Simulation summary

Formula	Symmetry	System	Method	Remark	Result	lab value
HP2O2F3	P21, #4	-	r²SCAN+D4	-	V/N 14.4 Å^3/atom	-
Zn2IrSr	Cmcm, #63	NSP calculation	r2SCAN	-	formation energy -0.35 eV/atom	-
CuFe2LiAs2	P4/nmm, #129	-	r2SCAN	-	crystallographic density Dx 6.43 g/cm^3; E_compound − E_competing phases 27 meV per atom; cohesion energy 3.68 eV/atom; density of states at the Fermi level 0.47 per eV per atom	-
TcMnO3	R32, #155	-	r²SCAN+U	-	energy of the lowest non-altermagnetic order relative to the lowest altermagnetic order 35.7 meV per magnetic atom; average AM spin splitting 0.038 eV; maximum altermagnetic spin splitting 0.36 eV	-
Pd2MnNaO6	C2/m, #12	-	r²SCAN+U	the magnetic order is undecided	total magnetic moment per atom 0.40 μ_B/atom	-
CoSb2O6	P42/mnm	-	r²SCAN+U+rVV10	-	calculated electronic band gap 1.18 eV	optical gap = 1.82 eV (powder, UV-visible spectroscopy)
Ni8Co15B6	Fm-3m, #225	-	r2SCAN	-	total magnetic moment per atom 0.90 μ_B/atom	-
Sn2Pt13Co5	P4/mmm, #123	-	PBE	-	V/N 15.1 Å^3/atom	-
Pd4BaSe6	C2/m, #12	-	r2SCAN	-	formation energy -0.71 eV/atom	-
AlLiNa2F6	R-3, #148	-	r2SCAN	-	calculated Eg^dir 8.32 eV	-
PmMgZn4	F-43m	-	r2SCAN	4f moments left out	total magnetic moment per atom 0.00 μ_B/atom	-
Au3TaS4	P-43m	-	r2SCAN	-	crystallographic density Dx 7.15 g/cm^3; E_compound − E_competing phases 133 meV per atom; cohesion energy 4.15 eV/atom	-